formula & symmetry & theory & formation energy from the elements [eV/atom] & experiment \\
\hline
Tb$_4$GaSbS$_9$ & Aea2 & PBE+D3 & -1.66 & - \\
B2 CuZn & - & RPBE & -0.09 & formation enthalpy -23.45 kJ/mol (β′, 298 K) \\
cubic Laves phase LaPt$_2$ & - & BEEF-vdW, with its ensemble's spread & -1.07 & - \\
gamma-Si3N4 & Fd-3m & r2SCAN+rVV10 & -1.21 & formation enthalpy -776 kJ/mol (powder, oxide melt drop solution calorimetry) \\
TiAu2 & I4/mmm & RPBE & -0.43 & - \\
isoferroplatinum (FePt$_3$) & - & vdW-DF-cx & -0.20 & formation enthalpy -82.78 kJ/mol (high-temperature direct synthesis calorimetry) \\
dicobalt silicide & Pnma & HSE06+D3 & -0.32 & formation enthalpy -117.2 kJ/mol (298 K) \\
Cs2Hg6S7 & P42nm & revPBE & -0.31 & - \\